DFT results

Within LAK, a neutral Ti antisite on the Zr site in ZrTiNO (R3m, no. 160) (28-atom simulation cell, with respect to the elemental phases) (remark: doubtful: it includes the strain energy of another functional's geometry) is found to have a formation energy of -0.1 eV. pyrite-type PdS2 was studied in MACE-MPA-0 (machine-learned potential), where its volume per atom equals 17 Å^3/atom. In the lab, PdS2 (Pbca) shows a volume of 18.99 Å³/atom (diffraction). Mo4SSe4Te3 (Pm) was studied in r2SCAN (remark: doubtful: it includes the strain energy of another functional's geometry), where its ΔE_f equals -0.6 eV atom⁻¹. Within PBE, a sheet of In2TeSe is found to have a mixing energy relative to isostructural InSe and InTe sheets of 2.117 meV per atom. The (100) surface of BaFe2S4 (I4/m) (7.3 Å film) was studied in LDA (remark: doubtful), where its mean nearest-neighbor separation equals 2.219 Å, its film thickness measured between the outermost atomic centers equals 6.703 Å and its smallest interatomic separation equals 2.064 Å. Within r2SCAN, thiospinel CuTi2S4 (Fd-3m) is found to have a calculated energy gap of 0.0 eV. In experiments on CuTi2S4 (Fd-3m), the band gap is 0 eV (a metal, no gap). Within PBEsol, layered alpha-LiAlO2 (11-20) (8.4 Å thin film) is found to have a surface energy of 2.2 J/m². InScO3 (R3c) was studied in PBE, where its unit-cell parameter a equals 5.454 Å, its cell length c equals 14.60 Å, its mass density equals 5.505 g/cm3, its mean nearest-neighbor separation equals 2.090 Å and its smallest interatomic separation equals 2.076 Å. Within PBEsol, ordered Hf0.75Ti0.25C (110) (P4/mmm, no. 123) (4.5 Å thin film) (remark: doubtful) is found to have a vacuum work function of 3.4 eV. FeCo2 (001) (Cmcm, no. 63) (8.1 Å thin film) was studied in PBEsol, where its surface energy equals 2.4 J/m². Within PET-OMAD-S (machine-learned potential), a sheet of ZnSnI5Br (remark: doubtful: the cell and its end members may not have kept one structure) is found to have a mixing energy relative to isostructural ZnSnBr6 and ZnSnI6 sheets of 2.326 meV per atom. Within PBE, Si6Sn5Ge (P31m, no. 157) (remark: doubtful: it includes the strain energy of another functional's geometry) is found to have a ΔE_f of 0.2 eV atom⁻¹. A neutral Ti antisite on the Na site in O3-NaTiO2 (supercell of 28 atoms) was studied in PW91, where its N(E) within ~0.4 eV of E_F equals 0.403 states/eV per atom, its spin polarization ratio near the Fermi energy equals 31.10 % and its largest local spin magnetic moment μ_spin equals 0.537 μB. Within PET-MAD-S 1.6 (machine-learned potential), LaYTe6 (Amm2, no. 38) (remark: doubtful: it includes the strain energy of another functional's geometry) is found to have a ΔE_f of -1.1 eV atom⁻¹. Ge-site Nb in Zn2HfGeO6 (R3, no. 146) (substituted fraction x = 1/4) was studied in PBEsol, where its substitution energy E_sub equals -1.7 eV. Within PET-OMAD-S (machine-learned potential), Hf3W3C2N4 (P321, no. 150) is found to have a K_0 of 289 GPa. A nanosheet of MgI2O6 (P3, no. 143) (1-layer) was studied in PBE+D3(BJ) (remark: doubtful), where its mean nearest-neighbor separation equals 1.872 Å. A nanosheet of GeS was studied in PBEsol, where its ionisation energy equals 4.4 eV. A sheet of PtZnO2 (P4/nmm) (2 layers) was studied in rev-vdW-DF2, where its ionisation energy equals 5.9 eV. Within MACE-MPA-0 (machine-learned potential), tetragonal Fe2As (100) (7.3 Å thin film) is found to have a surface energy of 1.2 J/m². Ti2GeO6 (C2, no. 5) was studied in SCAN (remark: doubtful), where its electron band mass equals 1.91 mₑ. A neutral Ga vacancy (next to 1 S and 3 Te) in Ga2Te2S (Cc, no. 9) (40-atom simulation cell, with respect to the elemental phases) was studied in PBE, where its formation energy equals 1.7 eV. Ti-site Fe (site 3 of 3) in Ba2SrTi3O9 (P3m1, no. 156) (substituted fraction x = 1/6) was studied in PBE, where its total spin moment per cell equals 4 μB and its largest local spin magnetic moment μ_spin equals 3.160 μB. Mn2PtNi9 (P4/mmm, no. 123) was studied in PBE, where its N(E) within ~0.4 eV of E_F equals 1.217 states/eV per atom, its spin polarization ratio near the Fermi energy equals -26.19 % and its largest local spin magnetic moment μ_spin equals 3.356 μB. The (110) surface of B2 KCl (Pm-3m) (8.1 Å film) was studied in HSE06@PBE, where its calculated smallest valence-to-conduction band gap at the same k-point equals 5.373 eV. Experimentally, bulk KCl (rock-salt, Fm-3m) has a band gap of 8.5 eV (approximate). Within LDA, a nanosheet of WPBr (R3m, no. 160) (2-layer-thick film) (remark: doubtful) is found to have a vacuum work function of 5.8 eV. Within r2SCAN, GaAlAsSb (Cm) is found to have a volume per atom of 26 Å^3/atom. A neutral Se vacancy in a sheet of GaSe (biaxial ε_∥ = -0.8%, cell size 36 atoms, Ga-rich chemical potentials) was studied in revPBE+D3(BJ) (remark: doubtful: it includes the strain energy of another functional's geometry), where its formation energy equals 1.6 eV. Within PBE, Ge3Sn2SiN8 (R-3m, no. 166) is found to have a K_0 of 201 GPa. A neutral Hf vacancy in ordered Hf0.5Ti0.5N (P4/mmm, no. 123) (supercell of 32 atoms) was studied in r2SCAN, where its N(E) within ~0.4 eV of E_F equals 0.368 states/eV per atom. A sheet of PbBr2 (Pnma) (1 layer) was studied in LDA, where its electron affinity χ equals 4.6 eV. Zn substituting for Al (9-fold site) in Mn3Ir2Al3 (P-6m2) (16.7% Zn) was studied in PBEsol, where its N(E) within ~0.4 eV of E_F equals 0.538 states/eV per atom, its total spin moment per cell equals 20.3 μB and its largest local spin magnetic moment μ_spin equals 3.408 μB.